Task: estimate the r²SCAN+rVV10 result for AlB2-type yttrium diboride.
Answer: density ρ 5.06 g/cm3, energy relative to competing phases -20 meV per atom, cohesive energy 6.30 eV per atom and electronic DOS g(EF) 0.29 per eV per atom
As measured, it has a density of 5.05 g/cm³ (AlB2 type, calculated from the unit cell).

Task: estimate the r²SCAN+rVV10 result for 2H-TaSe2 in P63/mmc (no spin).
Answer: cell volume per atom 22.1 Å^3/atom
As measured, TaSe2 (P63/mmc) has a volume of 21.58 Å³/atom (diffraction).

Q: What does r²SCAN, by a search for non-collinear orders give for AlMn3Nb2 in P6_3/mmc, no. 194?
A: The M_tot (noncollinear) is 0.00 μB per formula unit.

Q: What does r²SCAN give for MgCu4Sn-type MgNi4Y?
A: The cell volume per atom is 13.9 Å^3/atom.